According to r²SCAN+D3(BJ), tetragonal GeS2 [I-42d] has a lattice constant a of 5.532 angstrom, a unit-cell parameter c of 9.104 angstrom, a volumetric mass density of 3.261 g/cm3, an average nearest-neighbour interatomic distance of 2.222 angstrom and a minimum distance from Ge to any other atom of 2.222 angstrom. In experiments on it, a = 5.48, c = 9.143 Å (diffraction). In experiments on GeS2 (orthorhombic, Fdd2), the density is 2.94 g/cm³ (single crystal).
At the DFT (r2SCAN) level, Ag1 F1 [No. 194] shows a lattice constant a of 3.155 angstrom, a unit-cell parameter c of 6.576 angstrom, a volumetric mass density of 7.434 g/cm3, an average nearest-neighbour interatomic distance of 2.454 angstrom, a shortest F nearest-neighbour distance of 2.454 angstrom and a longest F bond length in the first coordination shell of 2.454 angstrom. In the lab, Ag1 F1 (Fm-3m) shows a density of 7.076 g/cm³ (293 K).
According to DFT (r2SCAN), In1 K3 P2 [No. 72] has a lattice constant a of 7.677 angstrom, a unit-cell parameter b of 14.50 angstrom, a unit-cell parameter c of 6.801 angstrom, a volumetric mass density of 2.580 g/cm3 and an average nearest-neighbour interatomic distance of 2.944 angstrom. Measurements on In1 K3 P2 (Ibam) find a = 7.658, b = 14.489 Å (diffraction, on the paper's own axes) and a density of 2.58 g/cm³ (orthorhombic, X-ray density).
At the DFT (r2SCAN) level, GaAl2P3 [Imm2] shows a lattice constant a of 3.866 angstrom, a unit-cell parameter b of 11.60 angstrom, a unit-cell parameter c of 5.463 angstrom, a volumetric mass density of 2.937 g/cm3, an average nearest-neighbour interatomic distance of 2.366 angstrom and a shortest Al nearest-neighbour distance of 2.366 angstrom.